NbTa2K3O9 in P4/mmm; HSE06; calculated VBM–CBM gap 2.89 eV
ordered Ga0.5Al0.5P in P-4m2; GFN1-xTB (tight binding); Voigt–Reuss–Hill shear modulus 37.54 GPa; Young's modulus (Voigt–Reuss–Hill average) 95.41 GPa; stiffness matrix element C11 126.3 GPa; stiffness matrix element C12 30.40 GPa; stiffness matrix element C13 51.91 GPa; stiffness matrix element C33 103.5 GPa
Nb3ZrO8 in Pmm2; MACE-MPA-0 (machine-learned potential) (remark: without LO-TO splitting); highest optical phonon frequency at Γ 697 cm-1
TiSiO4 in P2, -1.2% strain applied along the [010] axis; GGA-PBEsol; mean atomic volume 16.3 A^3/atom
MoSnO4 in Cmmm; LDA; mean density of states in a window of roughly ±0.2 eV centred on E_F 0.391 states/eV per atom; spin polarization near the Fermi level 63.38 %; maximum spin magnetic moment on a single atom 1.720 Bohr magnetons
Ga4Pt4YLa in P4mm, pressure: 16 GPa; GGA-PBEsol; (V − V_0)/V_0 -8.819 %
Pb2GeSi5 in Cm; PBE+rVV10L (remark: doubtful: it includes the strain energy of another functional's geometry); formation energy 0.31 eV/atom
marcasite-type OsP2 in Pnnm, +0.8% strain applied along the [010] axis; HSE03; calculated VBM–CBM gap 1.28 eV [measured: unstrained OsP2 (C18, Pnnm): band gap 1.2 eV]
ordered InP0.5Sb0.5 in P3m1; LDA (VWN); mean density of states in a window of roughly ±0.2 eV centred on E_F 0.067 states/eV per atom
AgTaO3 in Pm-3m; LDA; mean atomic volume 12.0 A^3/atom [measured: AgTaO3 (R3c): volume 12.10 Å³/atom (diffraction)]
ordered Si0.5Ge0.25Sn0.25 in P-4m2, biaxial ε_∥ = +2%, (001) plane; revPBE; mean atomic volume 26.3 A^3/atom
Pb4C3Ge in P3m1; LDA (remark: doubtful: it includes the strain energy of another functional's geometry); formation energy 1.32 eV/atom